Computed values

mTASK run on tetragonal Al₄BP₅ (I4̄m2) finished: calculated bandgap = 1.96 eV
DFT (r2SCAN) run on cubic Co₇Sn (Fm3̄m), fixed Pd₇Sn cell finished: mean NN distance = 2.800 Å, mean distance d_avg of the 12 nearest atoms from the Co site = 2.800 Å
PET-OMat-S (machine-learned potential) run on trigonal RhGe₄ (P3₁21) finished: volume = 18.0 Å3/atom
HSE12s run on hexagonal Mn₂Co₃Si (P6₃/mmc) finished: net magnetic moment μ = 2.42 μ_B/atom
hybrid DFT (HSE06) run on Hf3Pb (Cmcm) finished: mean density of states in a window of roughly ±0.2 eV centred on E_F = 0.576 states/eV per atom
DFT (PBEsol) run on monoclinic LiH₃NBr (P2₁) finished: volume = 13.0 Å3/atom
r2SCAN+D3(BJ) run on Hf2TaS5Te (P3m1), +1.6% biaxial strain in the (0001) plane finished: strain perpendicular to the (0001) plane = -0.840 %
M05-2X run on orthorhombic Cd₂HgSe₃ (Imm2) finished: calculated minimum direct band gap = 3.071 eV
rVV10 run on C5H6N2S5 (P-1) finished: G_VRH = 6.21 GPa, Young's modulus (Voigt–Reuss–Hill average) = 16.19 GPa, Poisson's ratio from the Hill-averaged bulk and shear moduli = 0.304
PET-OMAD-S (machine-learned potential) run on monoclinic Ca₂HgC₃N₆ (C2/m) finished: formation energy from the elements = -0.49 eV atom⁻¹
DFT (PBEsol) run on tetragonal Co₂CuAl (P4/mmm) finished: net magnetic moment μ = 0.48 μ_B/atom
DFT (r2SCAN) run on orthorhombic BaSiO₃ (barium metasilicate) (P2₁2₁2₁), at 6 GPa finished: conduction-band effective mass = 0.43 m0
DFT (r2SCAN) run on tetragonal EuLiTeF (P4/nmm) (remark: without LO-TO splitting) finished: maximum zone-center phonon frequency (no LO-TO splitting) = 386 cm-1
LAK run on monoclinic Bi₂Ge₂O₇ (C2/m) finished: median energy of optical transitions = 7.462 eV
hybrid DFT (HSE06) run on MnS (Fm-3m) (remark: not the ground state) finished: G_VRH = 46.11 GPa, Young's modulus (Voigt–Reuss–Hill average) = 117.4 GPa, elastic constant C11 = 147.6 GPa, elastic constant C12 = 55.60 GPa, elastic constant C44 = 46.16 GPa, largest local magnetic moment (spin contribution) = 4.529 μ_B; vs experimental value: C11 143 GPa (NaCl structure), C12 74 GPa (NaCl structure), C44 52 GPa (NaCl structure), ordered moment 4.54 μB (powder, for Mn, 4.2 K, neutron diffraction)
SOGGA11 run on trigonal LaGeTeO₆ (P312) (remark: doubtful: the average over energy may be far from the value at the Fermi level itself, and can even change the other way) finished: mean density of states in a window of roughly ±0.2 eV centred on E_F = 0.542 states/eV per atom